DFT results

Compound & Space group & Functional & Computed bandgap energy [eV] & measured \\
\hline
Cl$_6$Cs$_3$Lu & P2$_1$/c & DFT (r2SCAN) & 5.88 & - \\
AgF$_6$KNi$_2$ & Fm-3m & DFT (PBE) & 1.52 & - \\
Fe$_4$Ni$_{11}$S$_{16}$ & I-42m & DFT (r2SCAN) & 0.00 & - \\
BH$_4$KO$_4$ & I-4 & hybrid DFT (HSE06) & 7.25 & - \\
CdI2-type TiBr2 & P-3m1 & HSE06+D3 & 2.38 & - \\
Ga2TiBr6 & P63mc & hybrid DFT (HSE06) & 2.34 & - \\
Hg$_2$InO$_6$Ta & P2$_1$/c & hybrid DFT (HSE06) & 2.21 & - \\
Sb$_2$SeTe$_2$ & R3m & r2SCAN+D4 & 0.23 & Sb2SeTe2 (R-3m): band gap = 0.34 eV (296 K, optical transmission) \\
ordered Rb$_{0.5}$Li$_{0.5}$F & C2/c & hybrid DFT (HSE06) & 8.58 & - \\
BaOs$_2$Si$_2$ & I4/mmm & DFT (r2SCAN) & 0.00 & - \\
AuNa$_3$O & Pm-3m & hybrid DFT (HSE06) & 1.81 & - \\
BiCeRh & Pnma & DFT (PBE) & 0.18 & - \\
Na6TaNbSe8 & Pm & hybrid DFT (HSE06) & 3.05 & - \\
LiO$_6$ScSi$_2$ & C2/c & DFT (r2SCAN) & 5.64 & - \\
ordered Cs$_{0.5}$K$_{0.5}$Sn & C2/c & hybrid DFT (HSE06) & 1.36 & - \\
O$_{30}$Pb$_8$Rb$_{23}$Sc$_{15}$ & P-1 & r2SCAN+rVV10 & 0.00 & - \\